crystal & symmetry & theory & remark & result & expt. \\
\hline
Al$_2$Os & #139 & optB88-vdW & - & E$_{form}$ -0.6 eV/atom & - \\
AlHO$_2$ & #31 & MS2 & - & elastic stiffness coefficient c$_{33}$ 334 GPa; elastic stiffness coefficient c$_{44}$ 149 GPa; elastic stiffness coefficient c$_{66}$ 121 GPa & - \\
Cd$_3$Cs$_2$Te$_4$ & #72 & vdW-DF2 & - & calculated smallest direct gap 1.19 eV & band gap = 2.45 eV (single crystal, direct, undoped) \\
AgIO3 & Pca21 & vdW-DF2 & - & cell volume per atom 17 Å^3/atom & volume = 15.94 Å³/atom (diffraction) \\
hemimorphite (Zn$_4$Si$_2$O$_7$(OH)$_2$·H$_2$O) & - & rev-vdW-DF2 & - & cell volume per atom 12 Å^3/atom & volume = 11.48 Å³/atom (diffraction) \\
Bi2Hg3S2Cl8 & C2/m & r²SCAN-L & - & length of lattice vector a 13.127 Å; cell length b 7.502 Å; c 9.381 Å; lattice angle β 117.24 degrees & a = 12.938, b = 7.383, c = 9.261 Å (on the paper's own axes) \\
AlNTi$_2$ & #194 & revPBE+D3 & - & orientation-averaged shear modulus G 136 GPa; E$_{iso}$ 325 GPa; isotropic Poisson's ratio 0.190; elastic stiffness coefficient c$_{11}$ 348 GPa; elastic stiffness coefficient c$_{12}$ 75.9 GPa; elastic stiffness coefficient c$_{13}$ 99.8 GPa & shear modulus = 112 GPa (ultrasonic pulse echo), Young's modulus = 286 GPa (MAX phase, hexagonal), Poisson's ratio = 0.18 (MAX phase, hexagonal) \\
antiferroelectric orthorhombic HfO$_3$Pb & - & DFT-LDA & - & orientation-averaged shear modulus G 78.3 GPa; E$_{iso}$ 200 GPa; isotropic Poisson's ratio 0.274; elastic stiffness coefficient c$_{11}$ 216 GPa; elastic stiffness coefficient c$_{12}$ 107 GPa; elastic stiffness coefficient c$_{13}$ 70.8 GPa & - \\
chalcopyrite CuGaS$_2$ & - & RPBE & - & elastic stiffness coefficient c$_{33}$ 96.1 GPa; elastic stiffness coefficient c$_{44}$ 47.0 GPa; elastic stiffness coefficient c$_{66}$ 47.3 GPa & - \\
perovskite CoF$_3$K & #221 & vdW-DF2 & the highest polar mode's & TO(Γ) frequency 393 1/cm & - \\
orthorhombic C$_3$Fe$_7$ & #62 & optB86b-vdW & - & cell volume per atom 9 Å^3/atom & volume = 9.31 Å³/atom (diffraction) \\
luberoite (Pt$_5$Se$_4$) & - & r²SCAN+rVV10, corrected for spin-orbit coupling & - & E$_{form}$ -0.3 eV/atom & formation enthalpy = -265.4 kJ/mol (298 K) \\